SevenNet-l3i5 (machine-learned potential) gives Ni2MnGa in I4/mmm, no. 139 a mean atomic volume of 12.1 Å³/atom. DFT (PBEsol) gives LiH2N in Fddd, no. 70 a mean atomic volume of 7.7 Å³/atom. As measured, LiH2N (I-4) has a volume of 8.13 Å³/atom (diffraction). SevenNet-0 (machine-learned potential) gives ordered In0.5Ga0.5P0.5Sb0.5 in P3m1, no. 156 a mean atomic volume of 28.1 Å³/atom. SevenNet-0 (machine-learned potential) predicts that BaSrZrO4 in Cmcm has a mean atomic volume of 16.8 Å³/atom.